Simulation summary

Q: What does PBE+D3 give for an atomically thin sheet of ordered GaTe0.5Se0.5 (space group P3m1) (layer count 1)?
A: The theoretical band-gap energy is 1.24 eV.
Experimentally, GaTe0.5Se0.5 (alloy, monoclinic, C2/m) has a band gap of 1.8 eV (nanostructure, photoluminescence).

Task: estimate the GGA-PBE result for a slab cut parallel to the (110) plane of CoSi2 (around 10 angstroms thick, outermost cobalt swapped out for nickel).
Answer: total magnetic moment per atom 0.04 μB/atom

Q: What does revPBE+D3(BJ) give for V_C⁰ in PbGeC2 (space group P-4m2) (32-atom cell, μ_i = μ_i(pure element)) (remark: doubtful: it includes the strain energy of another functional's geometry)?
A: The ΔE_f is 0.03 eV.

Task: estimate the RPBE result for an atomically thin sheet of TiSnS2Se2 (space group P2/m) (layer count 1).
Answer: work function φ 5.79 eV

Task: estimate the rev-vdW-DF2 result for ordered MoSe0.75Te1.25 (space group Pm).
Answer: formation energy from the elements -0.35 eV/atom

Q: What does rev-vdW-DF2 give for a sheet of GeBiSbTe4 (space group R3m) (1 layer)?
A: The reciprocal of the direction-averaged inverse hole effective mass is 0.398 m0.

Task: estimate the r2SCAN meta-GGA result for an atomically thin sheet of WS2 (space group P63/mmc) (layer count 1).
Answer: electron affinity χ 3.81 eV
As measured, WS2 (R3m) has an electron affinity of 3.62 eV (film, 1 layer, inverse photoemission with UPS).

Q: What does r²SCAN+rVV10 give for chalcostibite CuSbS2?
A: The cell volume per atom is 20.5 A^3/atom.
Experiment gives it a volume of 20.70 Å³/atom (diffraction).